| Formula | Space group | Functional | Volume [Å³ per atom] | measured |
|---|---|---|---|---|
| monazite-type calcium sulfate | - | DFT-r2SCAN | 11.9 | CaSO4 (Cmcm): volume = 12.63 Å³/atom (diffraction) |
| orthorhombic CaZn3 | Cmcm | DFT-r2SCAN | 18.7 | - |